DFT results

Calculations on CoNaC4O4 (I-4m2, No. 119) with DFT-r2SCAN yield a D_calc of 2.164 g/cc, a mean NN distance of 1.352 Å, an a-axis lattice constant of 7.892 Å, a length of lattice vector c of 4.778 Å and a mean distance between the sodium site and the 4 closest atoms of 2.420 Å.
With optB88-vdW, we obtain for BaCaZnBi2 (Cmc21) (remark: doubtful: it includes the strain energy of another functional's geometry) an E_f of -0.79 eV atom⁻¹.
Calculations on La2Pt3Zn3 (Amm2) with MACE-MPA-0 (machine-learned potential) yield a bulk modulus B0 of 76 GPa.
With evGW@r2SCAN, we obtain for SiH8 (I-4m2) a calculated smallest valence-to-conduction band gap at the same k-point of 12.75 eV.
Calculations on Ga2Y2ScN5 (Imm2, No. 44) (lattice fixed to that of ScIn2Ga2N5) with mTASK yield a calculated smallest valence-to-conduction band gap at the same k-point of 2.938 eV.
Experimentally, C10H7F2N3O (P-1) has a volume of 10.66 Å³/atom (294 K, diffraction). With SevenNet-0+D3(BJ) (machine-learned potential), we obtain for C10H7F2N3O (P-1, No. 2) a mean atomic volume of 10.2 Å^3/atom.
With DFT-r2SCAN, we obtain for IrRu2Ti3 (P4/mmm, No. 123) a density of electronic states g(E) within roughly 0.4 eV on either side of the Fermi level of 0.718 states/eV per atom.
With DFT-PBEsol, we obtain for AgCo7 (P-6m2, No. 187) (ε_[11-20] = -1.2%, uniaxial) an a-axis lattice constant of 5.051 Å, a length of lattice vector c of 4.048 Å, a D_calc of 9.743 g/cc, a mean NN distance of 2.441 Å, a distance from silver to the closest atom in its first coordination shell of 2.494 Å and a maximum first-shell Ag–neighbour separation r_max of 2.538 Å.
Calculations on VF4 (P21/c, No. 14) (ferromagnetic) with r2SCAN+D3(BJ) yield a net magnetization of 0.20 μB/atom.
Calculations on Al3Pd7 (C2/m, No. 12) with SCAN+rVV10 yield a density of electronic states g(E) within roughly 0.2 eV on either side of the Fermi level of 0.292 states/eV per atom.
Experiment gives UPTe (I4/mmm) a volume of 23.85 Å³/atom (diffraction). With BEEF-vdW, we obtain for UPTe (P4/nmm) (remark: doubtful) a mean atomic volume of 24.5 Å^3/atom.
Calculations on B3N2P (Fmm2, No. 42) with GFN1-xTB (tight binding) (remark: doubtful) yield a hole conductivity effective mass (directional harmonic mean) of 0.578 mₑ.